With hybrid DFT (HSE06), we obtain for LiNbO3-type MgTiO3 (R3c) a computed least direct gap of 5.38 eV, a density of 3.94 g/cm³ and an energy above competing phases of 24 meV/atom. As measured, MgTiO3 (R-3) has a band gap of 3.7 eV (298 K) and a density of 3.91 g/cm³ (single crystal, synthetic crystals, specific gravity).
Calculations on TcP3 (Pnma) with DFT (r2SCAN) yield a computed least direct gap of 0.51 eV.
With hybrid DFT (HSE06), we obtain for CoSb3 (Im-3) a computed least direct gap of 0.79 eV. In experiments on it, the band gap is 0.2 eV (skutterudite, approximate).
Calculations on LaBi2O3 (P-3m1) with r2SCAN+rVV10 yield a computed least direct gap of 1.29 eV.
Calculations on SiC (carborundum) (R3̄m) with hybrid DFT (HSE06) yield a computed least direct gap of 2.06 eV. As measured, SiC (3C, F-43m) has a smallest direct gap of 6.0 eV (298 K).
Calculations on Sn3SeS2 (P21/m) with hybrid DFT (HSE06) yield a computed least direct gap of 0.91 eV.
With hybrid DFT (HSE06), we obtain for SiPCl (R3m) a computed least direct gap of 3.30 eV.
Calculations on chrysoberyl (beryllium aluminium oxide) with hybrid DFT (HSE06) yield a computed least direct gap of 8.33 eV. When BeAl2O4 (Pnma) is measured, the band gap is 9.0 eV (single crystal, 300 K, estimate from VUV reflection and luminescence excitation spectra).
Calculations on TlGeBrF₂ (P2₁/m) with r2SCAN+rVV10 yield a computed least direct gap of 3.39 eV.
Calculations on CaCuI₃ (C2/m) with r2SCAN+rVV10 yield a computed least direct gap of 2.54 eV.
Calculations on TlAuCl4 (P-1) with hybrid DFT (HSE06) yield a computed least direct gap of 2.31 eV.
Calculations on Cs₂TeO₃ (caesium tellurite) (P3̄) with hybrid DFT (HSE06) yield a computed least direct gap of 4.85 eV.
With hybrid DFT (HSE06), we obtain for InCl3 (P63/mmc) a computed least direct gap of 4.18 eV.
With hybrid DFT (HSE06), we obtain for RbGeCl₃ (rubidium germanium trichloride) (P2₁/m) a computed least direct gap of 4.72 eV, a density of 2.64 g/cm³ and an energy above competing phases of -56 meV/atom. In experiments on it, the optical gap is 3.9 eV (powder, UV-visible absorption edge).
Calculations on KNaB₂O₄ (R3) with DFT-PBEsol yield a computed least direct gap of 4.15 eV.
Calculations on NaVO₃ (sodium vanadium trioxide) (R3c) with DFT (LDA) yield a computed least direct gap of 2.13 eV. Measurements on NaVO3 (C2/c) find a band gap of 3.1 eV (powder, 295 K, diffuse reflectance).
Calculations on HgAl2Te4 (I-4) with hybrid DFT (HSE06) yield a computed least direct gap of 1.93 eV, a density of 5.52 g/cm³ and an energy above competing phases of -33 meV/atom. As measured, it has a density of 5.7 g/cm³.
Calculations on In5Cr3O12 (I213) with hybrid DFT (HSE06) yield a computed least direct gap of 2.92 eV and a density of 6.51 g/cm³.
With hybrid DFT (HSE06), we obtain for maricite-type AgMgVO₄ a computed least direct gap of 3.92 eV.
Calculations on Li₃VO₄ (trilithium vanadate) (I4̄2m) with hybrid DFT (HSE06) yield a computed least direct gap of 5.81 eV. In experiments on Li3VO4 (Pmn21), the optical gap is 3.87 eV (single crystal, UV-visible transmission edge).
With hybrid DFT (HSE06), we obtain for RuAsP (Pmn2₁) a computed least direct gap of 1.68 eV.
With hybrid DFT (HSE06), we obtain for cubic caesium lithium molybdate a computed least direct gap of 6.12 eV. When it is measured, the optical gap is 4.2 eV (single crystal, optical absorption edge).
Calculations on Tl₂Se₃Cl₂ (P2) with r2SCAN+rVV10 yield a computed least direct gap of 2.00 eV.
With hybrid DFT (HSE06), we obtain for Li₂LaSiN₃ (C2/m) a computed least direct gap of 2.62 eV.
With HSE06+D3, we obtain for HfSeS2 (P-1) a computed least direct gap of 1.45 eV, a computed band gap with spin-orbit coupling of 1.27 eV, a density of 6.55 g/cm³ and an energy above competing phases of 3 meV/atom.
With hybrid DFT (HSE06), we obtain for K₂TlCl₃ (C2/m) a computed least direct gap of 4.78 eV and a computed band gap with spin-orbit coupling of 4.04 eV.
Calculations on CsTaMoO₆ (Ima2) with DFT (r2SCAN) yield a computed least direct gap of 3.23 eV.
With DFT (r2SCAN), we obtain for Na₂ZnP₂O₇ (disodium zinc pyrophosphate) (P4₂/mnm) a computed least direct gap of 4.86 eV.
With hybrid DFT (HSE06), we obtain for BaHgTeS (Cmc21) a computed least direct gap of 1.41 eV.
Calculations on NbSiO₃(PO₄) (P2₁) with DFT (r2SCAN) yield a computed least direct gap of 4.26 eV.
With hybrid DFT (HSE06), we obtain for petzite Ag₃AuTe₂ a computed least direct gap of 0.59 eV. As measured, Ag3AuTe2 (I4132) has a band gap of 0.58 eV (cubic petzite, powder, 300 K, UV-Vis-NIR diffuse reflectance).
Calculations on KLuF₄ (potassium lutetium tetrafluoride) (Cmcm) with hybrid DFT (HSE06) yield a computed least direct gap of 8.30 eV.